DFT results

ordered W0.5Mo0.5N [P3m1]; DFT (LDA); second-order elastic constant C33 672.3 GPa; second-order elastic constant C44 43.43 GPa
SnMoS2Se2 [P3m1], neutral Se-on-Sn antisite (next to 6 Se), 36-atom cell, from the pure elements; DFT (LDA) (remark: doubtful: it includes the strain energy of another functional's geometry); E_f 0.44 eV
C [R-3m], neutral C vacancy (site 2 of 2), 36-atom cell; optB86b-vdW (remark: doubtful: the moment doesn't fit the electron count, so bands are partly filled on this k-mesh); net spin magnetic moment per cell 1.553 μ_B; largest local spin magnetic moment μ_spin 0.235 μ_B
PtGe2 [Pnnm]; PET-OMAD-S (machine-learned potential); cell volume per atom 17.4 Å^3/atom [measured: volume 17.39 Å³/atom (diffraction)]
Ga2In2Se3Te [P3m1], Sn-on-Ga substitution (Sn_Ga) (site 2 of 2), 1-in-8 replacement; MACE-MPA-0+D3(BJ) (machine-learned potential); substitution energy E_sub 0.45 eV
YNbO4 [P2/c]; DFT-PBEsol; a 5.090 angstrom; lattice constant b 5.395 angstrom; c 5.281 angstrom; theoretical density 5.662 g/cm^3; ⟨d_NN⟩ 1.967 angstrom; lattice parameter β (conventional cell) 96.11 degrees [measured: YNbO4 (C2/c): density 5.52 g/cm³]
CsCu2O4Rb [Amm2]; DFT-PBEsol (remark: doubtful); ε_s 7.1
C3HfNbTa [I4mm], neutral interstitial C (C_i), 30-atom supercell, referenced to the pure elements; MACE-MPA-0 (machine-learned potential); E_f 4.72 eV
MgCdZn2O4 [Pm], In substituting for Cd (site 1 of 2), 1 in 4; DFT-PBE (remark: doubtful: it includes the strain energy of another functional's geometry); substitution energy E_sub -0.45 eV
face-centered cubic Pt, neutral H interstitial (H_i), 27-atom supercell; vdW-DF2; N(E) within ~0.4 eV of E_F 1.470 states/eV per atom
AlCr3GaMn (110) surface [P4mm], 4.1 Å thick film; DFT-PBEsol (remark: doubtful); E_surf 2.19 J/m²
Al3BN4 [P-43m]; DFT-PBE; ΔH_f -1.13 eV/atom
θ-CuGa2 [P4/mmm], (001) surface, 17.3 Å film; DFT-PBE (remark: doubtful: it includes the strain energy of another functional's geometry); E_surf 0.81 J/m²
Zr2GeSiO8 [I-4], Y substituting for Zr (site 1 of 2), 1 in 4; DFT-PBE; calculated largest gap near E_F 3.851 eV; calculated HOMO-LUMO energy gap ΔE_HL 0.000 eV
NiPtMn2 [I4/mmm]; DFT-r2SCAN (remark: not the ground state); N(E) within ~0.4 eV of E_F 0.313 states/eV per atom; spin polarisation in the vicinity of the Fermi level -7.31 %; largest local spin magnetic moment μ_spin 3.953 μ_B
Ca2Mn3O8 [C2/m]; revPBE; largest local spin magnetic moment μ_spin 2.450 μ_B [measured: ordered moment 2.5 μB (for Mn, give or take 0.2, the larger of two Mn sites' moments, at 4 K, by neutron diffraction, on a powder)]
AlBN2 [P-4m2]; DFT-PBE; average high-frequency dielectric constant 4.809; static refractive index n(0) averaged over directions 2.193; refractive index difference n_e − n_o 0.007
GeNiPd [Pmn21], neutral Pd vacancy defect (v_Pd) (site 2 of 2), 24-atom supercell; DFT (LDA); N(E) within ~0.4 eV of E_F 0.438 states/eV per atom
Ni3Pd [Pmmn]; MEAM (force field); K_0 187 GPa
Co2Si2Zr (100) surface [I4/mmm], 5.6 Å thick film; DFT-PBEsol; N(E) within ~0.2 eV of E_F 1.071 states/eV per atom
AgTi3 (111) surface [Pm-3m], 4.7 Å thick film; DFT (LDA); work function 3.94 eV
MgAg2 [Immm]; DFT-r2SCAN; N(E) within ~0.4 eV of E_F 0.259 states/eV per atom
rock-salt CHf [Fm-3m]; PET-MAD-S 1.6 (machine-learned potential); G_H 176.5 GPa; E_VRH 417.7 GPa; second-order elastic constant C11 494.1 GPa; second-order elastic constant C12 82.85 GPa; second-order elastic constant C44 159.3 GPa; ν_H 0.183 [measured: shear modulus 179 GPa (rock salt), Young's modulus 464 GPa, C11 500 GPa, C12 114 GPa (B1 NaCl, 298 K), C44 180 GPa (B1 NaCl, 298 K), Poisson's ratio 0.166 (ceramic)]
INa [I4/mmm], Sr-on-Na substitution (Sr_Na), 1-in-16 doping, with -1.2% equibiaxial strain parallel to (001); DFT-PBEsol; substitution energy E_sub 0.84 eV
Si [P-1], C substitutional (C_Si) (site 4 of 4), 1-in-32 replacement; DFT-PBEsol; a 3.787 angstrom; lattice constant b 6.199 angstrom; c 7.131 angstrom; average bond length at the dopant site (4 nearest neighbors) 1.976 angstrom; atomic volume change ΔΩ/Ω_0 -3.965 %
AlN [F-43m]; DFT-r2SCAN; cell volume per atom 10.4 Å^3/atom [measured: AlN (P63mc): volume 10.43 Å³/atom (diffraction)]
Mo2ReS8Ti [Pmm2]; PET-OMAD-S (machine-learned potential) (remark: doubtful: it includes the strain energy of another functional's geometry); ΔH_f -0.88 eV/atom
AuCu2 [P-3m1]; DFT-PBE; N(E) within ~0.2 eV of E_F 0.309 states/eV per atom; average Fermi velocity 10.30 10⁵ m/s
TaPbS2 [P63/mmc], (11-20) surface, 8.4 Å film; DFT-PBE; work function 3.96 eV
SiP, neutral Si-on-P antisite (site 3 of 3) in a sheet, 36-atom cell; SCAN (remark: doubtful); VBM depth below vacuum 5.73 eV
CdSe2Te2Zn3 [Cmm2]; DFT-PBE; cell volume per atom 28.0 Å^3/atom
Bi2SSeTe [R3m]; PBE+D3 (remark: doubtful: the gap is so narrow that the bands may be inverted); directionally averaged hole effective mass (harmonic mean) 0.179 m_0